Crystal & Space group & Case & Method & Volume [Å³ per atom] & experiment \\
\hline
orthorhombic intermetallic TaRu & Imma & - & PET-OMat-S (machine-learned potential) & 16.2 & TaRu (P4/mmm): volume = 15.79 Å³/atom (diffraction) \\
monoclinic Sn₇Ge₅Si₂ & Cm & - & PET-MAD-S 1.6 (machine-learned potential) & 28.3 & - \\
cubic intermetallic Nb₆MnMg & Pm3̄ & - & GGA-PBEsol & 16.7 & - \\
trigonal ordered Cd₀.₁₂₅Mg₀.₈₇₅S₀.₇₅Se₀.₂₅ & P3m1 & (0001)-plane biaxial strain: +3% & HSE & 24.7 & - \\
GdGa2 & P6/mmm & +3% uniaxial strain along [1-100] & GGA-PBEsol & 20.8 & unstrained GdGa2 (P6/mmm): volume = 21.30 Å³/atom (diffraction) \\
monoclinic Pd₅NiGe₄ (palladium nickel germanide) & Pm & - & GGA-PBEsol & 15.2 & - \\
trigonal Al₂InN₂P & P3m1 & - & PET-OMAD-S (machine-learned potential) & 15.2 & - \\
cubic MgHf₃N₄ (magnesium hafnium nitride) & Pm3̄m & - & GGA-PBEsol & 11.1 & - \\
tetragonal intermetallic La₂LuScGa₄ & P4/mmm & - & r²SCAN & 23.1 & - \\
cubic ordered Mg₀.₅Zn₀.₅Sc₂Se₄ & F4̄3m & (001)-plane biaxial strain: +0.5% & GGA-PBEsol & 23.8 & - \\
tetragonal intermetallic PdAgSn₄ & P4/mmm & - & PET-OMAD-S (machine-learned potential) & 23.5 & - \\
Ag2CdSiSSe3 & Cm & - & WC & 24.1 & - \\